formula & symmetry & experimental value & method & result \\
\hline
ZnTe & P6₃/mmc, hexagonal & ZnTe (F-43m): volume = 28.08 Å³/atom (diffraction) & r²SCAN & volume 23.7 Å³ per atom \\
Ti₂Zr₃Si₃ & Cmcm, orthorhombic & - & r²SCAN & volume 17.9 Å³ per atom \\
PbMg₅SSe₅ & R3, rhombohedral & - & r²SCAN & volume 27.2 Å³ per atom \\
PbCu₂As₂ & I4̄2d, tetragonal & - & GGA-PBEsol & reflectance at 589 nm 47.25 %; refractive index at 589 nm 2.754; extinction coefficient at 589 nm 2.606; refractive index at 193 nm 1.090; extinction coefficient at 193 nm 2.127 \\